First-principles data

We ran DFT-PBEsol on IrPt3Ge2Si2 (No. 6) (remark: doubtful: it includes the strain energy of another functional's geometry) and found that its ΔH_f is -0.6 eV atom⁻¹.
When Pb2SnTiO6 (No. 99) is calculated with DFT-PBE, the softest optical mode frequency at q = 0 (negative if unstable) is 23.88 1/cm, the average electronic part of the relative permittivity is 6.208, the orientationally averaged refractive index in the long-wavelength limit is 2.492 and the signed birefringence (n_ε − n_ω) is -0.099.
When TaVS5 (Cmmm) is calculated with DFT-PBE, the average volume per atom is 32 Å3/atom.
When ferrite (Fe) is calculated with DFT (LDA), the average volume per atom is 10 Å3/atom. Experiment gives it a volume of 11.76 Å³/atom (298 K, diffraction).
We ran optB88-vdW on ordered Cd0.5Zn0.5S0.75Te0.25 (No. 156) and found that its average volume per atom is 25 Å3/atom.
When LaIrSi3 (No. 107) is calculated with PET-OMat-S (machine-learned potential) (remark: without LO-TO splitting), the top zone-centre optical mode is 373 1/cm.
When HfZrTi2O8 (C222) (+3.6% uniaxial strain along [001], other dimensions held) is calculated with DFT-PBEsol, the ΔE vs. the undeformed cell is 13.34 meV per atom and the stress along the uniaxial loading direction (positive for tension) is 9.374 GPa.
When an isolated sheet of InBiSb4Se6Te3 (biaxial strain ε_∥ = +2.4%) is calculated with r²SCAN+D4, the harmonic average of the effective mass of holes over crystal directions is 0.653 m_e.
We ran WC on ordered In0.75Ga0.25Te0.5Se0.5 (No. 22) (ε_[001] = +1%, uniaxial) and found that its average volume per atom is 29 Å3/atom.
We ran DFT-PBEsol on ordered In0.5Al0.5N (No. 156) (ε_[0001] = +3%, uniaxial) and found that its ΔE vs. the undeformed cell is 8.933 meV per atom and its stress along the uniaxial loading direction (positive for tension) is 7.743 GPa.
When V (No. 229) (7.5 GPa) is calculated with DFT-PBEsol, the cell parameter a is 2.925 Å, the ρ is 6.762 g/cm3, the average nearest-neighbour interatomic distance is 2.533 Å, the minimum distance from V to its nearest neighbors is 2.533 Å, the first-shell V bond distance (max.) is 2.533 Å and the volume change is -3.507 %. When V (bcc, Im-3m) at ambient pressure is measured, a = 3.039 Å (298 K) and the density is 6110 kg/m³ (292 K).
We ran HSE06@PBE on NaBiSe2 (R-3m) and found that its calculated lowest direct band-gap energy E_dir is 1.811 eV.
When Ir2Co5Ni (No. 12) is calculated with DFT (LDA), the DOS within ~0.2 eV of E_F is 1.405 states/eV per atom, the spin polarization near E_F is -14.73 % and the max. atomic spin moment m_s is 1.594 Bohr magnetons.
When KCl is calculated with DFT (LDA), the average volume per atom is 28 Å3/atom. When it is measured, the volume is 31.08 Å³/atom (298 K, diffraction).
We ran DFT-PBE on Mn (No. 229) (3 GPa) and found that its DOS within ~0.2 eV of E_F is 2.017 states/eV per atom, its average electron speed at the Fermi level is 2.699 10⁵ m/s, its spin polarization near E_F is 49.24 % and its max. atomic spin moment m_s is 0.777 Bohr magnetons. Measurements on Mn (I-43m) at ambient pressure find an ordered moment of 1.9 μB (for Mn).
When Sr2HfPbO6 (No. 25) is calculated with DFT-PBE (remark: doubtful), the harmonic average of the effective mass of holes over crystal directions is 1.676 m_e.